Within DFT-LDA, I<sub>3</sub>PbTl (space group Cmcm) is found to have a theoretical band gap of 1.84 eV. In experiments on I3PbTl (Cmcm), the band gap is 2.3 eV (indirect).
Within r²SCAN0, rock-salt CrN (space group Fm-3m) is found to have a theoretical band gap of 2.58 eV.
TbInO3 (space group P63cm) (on the r2SCAN structure) was studied in TASK (remark: 4f levels left out), where its theoretical band gap equals 3.53 eV.
Within DD-r²SCANH with spin-orbit coupling, rock-salt BrK (on the r2SCAN+rVV10 structure) is found to have a theoretical band gap of 7.53 eV. As measured, it has a band gap of 7.6 eV.
Within HSEsol, chalcopyrite ZnSiAs2 (space group I-42d) is found to have a theoretical band gap of 1.67 eV. As measured, ZnSiAs2 (I-42d) has a band gap of 1.7 eV (chalcopyrite, 298 K).
Within G0W0@HSE06, BiGeRbS<sub>4</sub> (space group P2<sub>1</sub>/c) (on the r2SCAN+rVV10 structure) is found to have a theoretical band gap of 3.13 eV. Experimentally, BiGeRbS4 (monoclinic) has a band gap of 2.23 eV.
cubic AsB (on the r2SCAN structure) was studied in B3LYP, where its theoretical band gap equals 2.47 eV. When it is measured, the band gap is 1.82 eV (zincblende).
Within PBE0, O<sub>6</sub>Sb<sub>2</sub>Zn (space group P4<sub>2</sub>/mnm) is found to have a theoretical band gap of 3.58 eV. As measured, O6Sb2Zn (P42/mnm) has a band gap of 3.35 eV (powder, UV-vis diffuse reflectance).
zircon-type O<sub>4</sub>PSc was studied in vdW-DF-cx, where its theoretical band gap equals 4.70 eV. As measured, it has a band gap of 7.2 eV.
Within PBE0, AuCl<sub>4</sub>Rb (space group C2/c) is found to have a theoretical band gap of 4.11 eV. Experimentally, it has an optical gap of 2.37 eV (layered ABX4 type, monoclinic, powder absorption spectroscopy).
CdCl2-type NiI2 (space group R-3m) was studied in rev-vdW-DF2, where its theoretical band gap equals 0.20 eV. In experiments on NiI2 (R-3m), the band gap is 1.7 eV (charge-transfer gap).
Within PBE0, kagome-staircase Ni<sub>3</sub>O<sub>8</sub>V<sub>2</sub> is found to have a theoretical band gap of 4.82 eV. Experimentally, it has a band gap of 2.29 eV (Kagome staircase, single crystal, 300 K, optical absorption).
Within hybrid DFT (HSE06), CdS<sub>4</sub>Yb<sub>2</sub> (space group Fd-3m) is found to have a theoretical band gap of 2.14 eV. Measurements on it find a band gap of 2.5 eV (spinel).
Within an optimally tuned hybrid with spin-orbit coupling, CuN3 (space group I41/a) (on the r2SCAN structure) is found to have a theoretical band gap of 2.96 eV. When it is measured, the band gap is 4.17 eV.
Within PBE0, PtSbY (space group F-43m) is found to have a theoretical band gap of 1.47 eV. Measurements on it find a band gap of 0.16 eV (high-temperature resistivity).
Within LC-ωPBE, Y3Fe5O12 (space group Ia-3d) (on the r2SCAN+U structure) is found to have a theoretical band gap of 8.45 eV. As measured, it has a band gap of 2.8 eV.
Ag<sub>3</sub>CuS<sub>2</sub> (space group I4<sub>1</sub>/amd) (on the r2SCAN structure) was studied in G0W0@r²SCAN, plus r²SCAN's shift by spin-orbit coupling, where its theoretical band gap equals 0.91 eV. Experimentally, it has a band gap of 1.05 eV (tetragonal, 298 K, direct, approximate value).
Within B3LYP, Ba<sub>2</sub>O<sub>18</sub>Te<sub>3</sub>V<sub>4</sub> (space group C2/c) (on the r2SCAN structure) (remark: it relaxed far from the starting structure) is found to have a theoretical band gap of 4.54 eV.
cubic ILi was studied in revPBE+D3, where its theoretical band gap equals 4.46 eV. As measured, ILi (Fm-3m) has a band gap of 6.1 eV (rock salt, mostly low-temperature values).
PtS (space group P4<sub>2</sub>/mmc) (on the r2SCAN structure) was studied in HSE06 with spin-orbit coupling, where its theoretical band gap equals 1.48 eV. As measured, PtS (P42/mmc) has an optical gap of 0.8 eV (298 K).
Within HSEsol, B20 GeRu (space group P2<sub>1</sub>3) is found to have a theoretical band gap of 0.60 eV. When it is measured, the band gap is 0.15 eV (B20 cubic, ceramic, electrical resistivity).
H<sub>2</sub>Mg<sub>7</sub>O<sub>16</sub>Si<sub>4</sub> (space group C2) was studied in DFT (PBEsol), where its theoretical band gap equals 4.38 eV.
bismuthinite (Bi<sub>2</sub>S<sub>3</sub>) (space group Pnma) (on the r2SCAN+rVV10 structure) was studied in PBE0, where its theoretical band gap equals 2.59 eV. When Bi2S3 (Pnma) is measured, the band gap is 1.3 eV (orthorhombic).
delafossite AgInO2 (space group R-3m) (on the r2SCAN structure) was studied in B3LYP, where its theoretical band gap equals 2.01 eV. As measured, AgInO2 (R-3m) has a band gap of 2.1 eV (3-layer polytype, powder, diffuse reflectance).